First-principles data

MoTi (C2/m), +1.5% uniaxial strain along [001]; DFT-LDA; a: 9.903 Å; unit-cell edge length b: 3.082 Å; lattice parameter c: 6.426 Å; mass density: 7.832 g/cc; mean nearest-neighbour (NN) spacing: 2.636 Å; min. Ti–1NN distance: 2.626 Å
AlCuF$_8$K$_4$ (C2/m), -3% biaxial strain in the (001) plane; DFT (PBEsol); a: 13.59 Å; unit-cell edge length b: 3.710 Å; lattice parameter c: 8.782 Å; mass density: 3.137 g/cc; mean nearest-neighbour (NN) spacing: 2.093 Å; min. K–1NN distance: 2.429 Å
B$_2$FeNi (Imma), +1.5% biaxial strain in the (001) plane; DFT (PBEsol); a: 2.949 Å; unit-cell edge length b: 2.987 Å; lattice parameter c: 14.36 Å; mass density: 7.152 g/cc; mean nearest-neighbour (NN) spacing: 1.929 Å; min. B–1NN distance: 1.792 Å
CuP$_2$ (P2$_1$/c), +1% biaxial strain in the (010) plane; DFT (PBE); a: 5.862 Å; unit-cell edge length b: 4.789 Å; lattice parameter c: 7.617 Å; mass density: 4.220 g/cc; mean nearest-neighbour (NN) spacing: 2.234 Å; min. Cu–1NN distance: 2.271 Å; vs lab value: CuP2 (P21/c): a = 5.8, b = 4.806, c = 7.526 Å (X-ray diffraction, on the paper's own axes); unstrained CuP2 (P21/c): density 4.2 g/cm³
HfTi5C3N3 (Cm); r2SCAN meta-GGA; a: 13.40 Å; unit-cell edge length b: 3.065 Å; lattice parameter c: 6.143 Å; mass density: 6.703 g/cc; mean nearest-neighbour (NN) spacing: 2.124 Å; conventional-cell β: 103.2 degrees
Li$_2$O$_5$Sn$_2$ (Ccc2), +1.5% uniaxial strain along [010]; DFT (PBEsol); a: 6.190 Å; unit-cell edge length b: 16.88 Å; lattice parameter c: 5.208 Å; mass density: 4.045 g/cc; mean nearest-neighbour (NN) spacing: 1.938 Å; min. Sn–1NN distance: 1.912 Å
O$_3$ScY (P6$_3$/mmc), at 3 GPa; DFT (PBE); a: 3.582 Å; lattice parameter c: 12.60 Å; mass density: 4.314 g/cc; mean nearest-neighbour (NN) spacing: 2.178 Å; min. O–1NN distance: 2.068 Å; longest O–neighbour distance in the first coordination sphere: 2.256 Å; vs lab value: O3ScY (perovskite, Pnma) at ambient pressure: density 4.931 g/cm³ (from unit-cell volume)
Ge$_2$Nb (Fddd); DFT (PBE); a: 5.027 Å; unit-cell edge length b: 8.836 Å; lattice parameter c: 8.919 Å; mass density: 7.987 g/cc; mean nearest-neighbour (NN) spacing: 2.648 Å; shortest distance between niobium and a neighbouring atom: 2.681 Å; vs lab value: Ge2Nb (CrSi2 type, P6222): density 8.2 g/cm³ (x-ray density)